{"formula": "CuZn₇Ni₈O₁₆", "sg": "C2/m", "xc": "HSE06 hybrid DFT", "calculated band gap [eV]": 2.94}
{"formula": "Pt₃P₂S₈", "sg": "P3̄m1", "xc": "HSE06 hybrid DFT", "calculated band gap [eV]": 2.87}
{"formula": "Mg5SeS4", "sg": "I4/mmm", "xc": "r²SCANh", "calculated band gap [eV]": 3.80}
{"formula": "BaC₂O₂N₄·3H₂O", "sg": "P2₁/c", "xc": "HSE06 hybrid DFT", "calculated band gap [eV]": 5.90}
{"formula": "rocksalt SrTe", "observed": "smallest direct gap = 3.6 eV (optical spectroscopy)", "xc": "evGW0", "calculated band gap [eV]": 3.53}
{"formula": "YPtBi", "sg": "F4̄3m", "xc": "r²SCAN+rVV10", "calculated band gap [eV]": 0.00}
{"formula": "PtSnS", "sg": "P2₁3", "xc": "HSE06 hybrid DFT", "calculated band gap [eV]": 1.15}
{"formula": "chalcopyrite ZnGeP2", "sg": "I-42d", "observed": "band gap = 2.1 eV (chalcopyrite)", "xc": "DD-RSH-CAM with spin-orbit coupling", "calculated band gap [eV]": 1.89}